Computed values

Measurements on TiS2 (C2/m) find a volume of 39.12 Å³/atom (diffraction). Calculations on TiS2 (titanium(IV) sulfide) (space group P4_2/mnm) with PBEsol yield a volume of 18.9 Å³ per atom.
With SevenNet-0 (machine-learned potential), we obtain for Li3PuO4 (space group I4/mmm) a volume of 10.3 Å³ per atom.